Task: estimate the PBE+D3(BJ) result for Mo4S7Se (space group No. 156) (under biaxial strain of -1.5% in the (0001) plane).
Answer: volume 17.1 Å³ per atom

Task: estimate the DFT (PBEsol) result for Y6CoBr10 (yttrium cobalt bromide) (space group No. 2) (ε_[100] = -1%, uniaxial) (remark: doubtful: the cells may differ in a second way, such as a distortion that only some of them made, so their differences needn't come from the stated change).
Answer: volume 29.7 Å³ per atom

Task: estimate the PET-OMat-S (machine-learned potential) result for ZnCdNi4O8 (zinc cadmium nickel oxide) (space group No. 216).
Answer: volume 11.0 Å³ per atom

Task: estimate the DFT-LDA result for K2Au3 (space group Immm).
Answer: volume 25.2 Å³ per atom
In the lab, it shows a volume of 27.04 Å³/atom (diffraction).

Task: estimate the SevenNet-0 (machine-learned potential) result for AlLuO3 (space group P3m1).
Answer: volume 12.4 Å³ per atom

Q: What does PBE+U give for La3CoTiO8 (space group Cmcm)?
A: The volume is 14.7 Å³ per atom.

Q: What does Tersoff (force field) give for GeSi5 (space group No. 12) (ε_[010] = -1.5%, uniaxial)?
A: The volume is 20.3 Å³ per atom.

Task: estimate the GFN1-xTB (tight binding) result for hexagonal BN (input structure in space group P63/mmc).
Answer: volume 9.2 Å³ per atom
In experiments on BN (P63/mmc), the volume is 9.04 Å³/atom (diffraction).

Task: estimate the r2SCAN meta-GGA result for Mg2InAlO5 (magnesium indium aluminum oxide) (space group No. 194).
Answer: volume 11.3 Å³ per atom

Q: What does DFT-LDA give for Co (space group Fm-3m)?
A: The volume is 10.1 Å³ per atom.
Experimentally, it has a volume of 11.13 Å³/atom (diffraction).

Task: estimate the vdW-DF result for rutile PtO2.
Answer: volume 11.7 Å³ per atom

Task: estimate the PET-OMAD-S (machine-learned potential) result for ScTlS2 (space group P63/mmc) (-2% biaxial strain in the (10-10) plane).
Answer: volume 21.6 Å³ per atom

Q: What does DFT (PBEsol) give for CsBiRe2O8 (cesium bismuth rhenium oxide) (space group No. 164) (under biaxial strain of +1.5% in the (0001) plane)?
A: The volume is 22.0 Å³ per atom.

Q: What does DFT (PBE) give for B2 CaHg?
A: The volume is 27.3 Å³ per atom.

Task: estimate the PET-OMAD-S (machine-learned potential) result for Ba2Ge (barium germanide) (space group No. 62).
Answer: volume 36.8 Å³ per atom
When it is measured, the volume is 38.42 Å³/atom (diffraction).

Task: estimate the DFT (PBEsol) result for Mg2Zn3S5 (magnesium zinc sulfide) (space group No. 160).
Answer: volume 20.5 Å³ per atom